crystal; symmetry; case; theory; result; lab value
tetragonal Pt₂Si; -; Hᵢ defect; DFT (r2SCAN); "binding energy of a single interstitial H atom -1.21 eV; volume occupied by a single inserted H atom 4.1 Å3; ΔM_tot of the cell on adding one H atom 0.00 μB"; -
CuBS2; I-42d; -; QSGW; calculated Eg 3.14 eV; optical gap = 3.61 eV (at an unstated temperature, by diffuse reflectance, on a powder)
InTaO₄; C2/m, #12; -; DFT (r2SCAN); E_form -2.58 eV per atom; -
CaCu₆Ge₂; P4/mmm, #123; -; DFT (r2SCAN); E_form -0.18 eV per atom; -
Li₂Mg₆Al; Fmmm, #69; -; DFT (r2SCAN); net magnetization 0.00 Bohr magnetons per atom; -
Ba₆Sc₂Al₄O₁₅; Cc, #9; -; DFT (r2SCAN); static dielectric constant 21.1; -
Y₇MnIn₈Te₁₆; R-3m, #166; -; HSEsol; E_form -1.04 eV per atom; -
Ag₆HgIn; Amm2, #38; -; DFT (r2SCAN); atomic volume 18.3 Å^3/atom; -
Na2Cu2ThS4; C2/m; -; DFT (r2SCAN); E_form -1.33 eV per atom; -
bcc Mo; -; -; DFT (LDA); "density ρ 10.58 g/cm^3; E_hull (compound itself excluded from the hull) 0 meV/atom; D(EF) 0.60 per eV per atom"; density = 10.2 g/cm³ (cubic)
BaAu2S2; I41/amd; (100) surface; r2SCAN+rVV10; surface energy σ 0.61 J m-2; -
Nb₆OsAl(321); Pm-3, #200; -; DFT (r2SCAN); electron work function 3.87 eV; -